DFT results

a Pourbaix diagram (r2SCAN, with tabulated energies of ions and oxides) run on ZrTi₂N (Cmmm, No. 65), pH: 7 finished: ΔG_pbx (pH 7, 1.23 V) = 6.51 eV/atom, atomic fraction lost to dissolution or gas evolution at pH 7 and 1.23 V (excluding O and H) = 25 %, PBR based on oxygen-containing solid products (pH 7, 1.23 V) = 1.6
a Pourbaix diagram (r2SCAN, with tabulated energies of ions and oxides) run on Sc4CSb2 (I4/mmm), pH: 7 finished: ΔG_pbx (pH 7, 1.23 V) = 6.48 eV/atom, atomic fraction lost to dissolution or gas evolution at pH 7 and 1.23 V (excluding O and H) = 14 %, PBR based on oxygen-containing solid products (pH 7, 1.23 V) = 1.3
a Pourbaix diagram (r2SCAN, with tabulated energies of ions and oxides) run on LiCu2Ge (Fm-3m), pH: 7 finished: ΔG_pbx (pH 7, 1.23 V) = 2.93 eV/atom, atomic fraction lost to dissolution or gas evolution at pH 7 and 1.23 V (excluding O and H) = 50 %, PBR based on oxygen-containing solid products (pH 7, 1.23 V) = 0.9
a Pourbaix diagram (r2SCAN, with tabulated energies of ions and oxides) run on Sc5SiSe4 (I4/m), pH: 7 finished: ΔG_pbx (pH 7, 1.23 V) = 5.31 eV/atom, atomic fraction lost to dissolution or gas evolution at pH 7 and 1.23 V (excluding O and H) = 40 %, PBR based on oxygen-containing solid products (pH 7, 1.23 V) = 0.9